{"formula": "HfZrTi6N8 (hafnium zirconium titanium nitride)", "sg": "#69", "case": "+1.5% shear strain between [100] and [010]", "xc": "PET-OMAD-S (machine-learned potential)", "strain-induced change in total energy [meV atom⁻¹]": 0.762, "shearing stress [GPa]": 1.651}
{"formula": "La2Cu6Al intermetallic", "sg": "#164", "xc": "PET-MAD-S 1.6 (machine-learned potential)", "V/N [A^3/atom]": 17.2}
{"formula": "Br1 Cl2 Rb3", "sg": "#164", "case": "on the lattice of K3Cl2Br", "xc": "TPSS", "remark": "doubtful", "harmonic mean of the directional hole effective masses [m_e]": 2.124}
{"formula": "Ir2AlGa intermetallic", "sg": "#225", "xc": "LDA", "computed energy band gap [eV]": 0.00}
{"formula": "HfAgZn2 intermetallic", "sg": "#225", "xc": "GGA-PBEsol", "formation energy per atom [eV/atom]": -0.11}
{"formula": "plutonium monoselenide", "sg": "#221", "xc": "GGA-PBEsol", "compression modulus [GPa]": 87, "measured": "PuSe (Fm-3m): bulk modulus = 98 GPa (high-pressure experiment)"}
{"formula": "Mg3Pd4Ga2 intermetallic", "sg": "#164", "xc": "PET-MAD-S 1.6 (machine-learned potential)", "compression modulus [GPa]": 104}
{"formula": "RuGe2 (ruthenium germanide)", "sg": "#64", "xc": "GGA-PBEsol", "compression modulus [GPa]": 160}
{"formula": "N1 P1 V3", "sg": "#140", "case": "on the lattice of Cr3NP", "xc": "r²SCAN", "⟨dNN⟩ [angstrom]": 2.020, "average nearest-neighbor distance at the 2-coordinate V site [angstrom]": 1.946}
{"formula": "Be1 Ge1 Li1 Na1 Se4", "sg": "#82", "case": "+0.5% uniaxial strain along [001]", "xc": "revTPSS", "harmonic mean of the directional hole effective masses [m_e]": 0.657, "strain-induced change in total energy [meV atom⁻¹]": 0.007, "uniaxial normal stress (compression negative) [GPa]": 0.062}
{"formula": "RuPtP (ruthenium platinum phosphide)", "sg": "#216", "case": "+1% biaxial strain in the (110) plane, other dimensions held", "xc": "r²SCAN", "⟨dNN⟩ [angstrom]": 2.421, "minimum first-shell coordination distance d_min of Pt [angstrom]": 2.424, "largest Pt–ligand distance in the first coordination shell [angstrom]": 2.435}
{"formula": "GaAlSe3 (gallium aluminum selenide)", "sg": "#36", "case": "+2% uniaxial strain along [001], other dimensions held", "xc": "LDA", "computed energy band gap [eV]": 0.70}
{"formula": "CaSbO3", "sg": "R-3", "case": "+1.5% shear strain between [11-20] and [0001]", "xc": "r²SCAN", "median of the optical transition energies [eV]": 6.509, "strain-induced change in total energy [meV atom⁻¹]": 0.536, "shearing stress [GPa]": 0.830}
{"formula": "Sc2FeSn4Ge2", "sg": "I4/mmm", "xc": "r²SCAN", "compression modulus [GPa]": 81}
{"formula": "Ta2WVS8 (tantalum tungsten vanadium sulfide)", "sg": "#44", "case": "at 1.5 GPa", "xc": "r2SCAN+D3(BJ)", "electronic density of states near the Fermi level (within about 0.4 eV) [states/eV per atom]": 0.516}
{"formula": "Sc4Ag2ZnAl intermetallic", "sg": "#166", "xc": "LDA", "remark": "doubtful: it includes the strain energy of another functional's geometry", "formation energy per atom [eV/atom]": -0.34}
{"formula": "MgTi2Pt9 intermetallic", "sg": "#123", "xc": "r²SCAN", "electronic density of states near the Fermi level (within about 0.4 eV) [states/eV per atom]": 0.488}
{"formula": "Al2 As1 Ga3 P4", "sg": "#160", "xc": "r²SCAN", "V/N [A^3/atom]": 20.8}
{"formula": "WIr2", "sg": "C2/m", "case": "on the lattice of WCo2", "xc": "HISS", "computed energy band gap [eV]": 0.00}
{"formula": "Cd1 Cu2 Ge1 S2 Te2", "sg": "#40", "xc": "r²SCAN", "V/N [A^3/atom]": 24.0}
{"formula": "vanadium monosulfide", "sg": "#109", "xc": "vdW-DF3-opt2", "electronic density of states near the Fermi level (within about 0.2 eV) [states/eV per atom]": 0.868, "mean carrier speed at the Fermi energy [10⁵ m/s]": 2.684}
{"formula": "Rb2AgBiF6 (rubidium silver bismuth fluoride)", "sg": "#225", "case": "on the lattice of Rb2AgYF6", "xc": "HSE", "optical absorption threshold at 10 per micron [eV]": 4.816, "optical reflectance for 589 nm light [%]": 5.004, "refractive index at a wavelength of 589 nm": 1.576, "extinction coefficient at 589 nm": 0.000, "refractive index at a wavelength of 193 nm": 1.488, "extinction coefficient at 193 nm": 0.620}
{"formula": "NbCoGe", "sg": "Pnma", "case": "+0.75% uniaxial strain along [001]", "xc": "r²SCAN", "lattice parameter a [angstrom]": 6.304, "b [angstrom]": 3.715, "unit-cell edge length c [angstrom]": 7.151, "ρ [g/cm3]": 8.903, "⟨dNN⟩ [angstrom]": 2.441, "minimum first-shell coordination distance d_min of Co [angstrom]": 2.335}
{"formula": "Ti3NbC3 (titanium niobium carbide)", "sg": "#63", "xc": "r²SCAN", "formation energy per atom [eV/atom]": -0.89}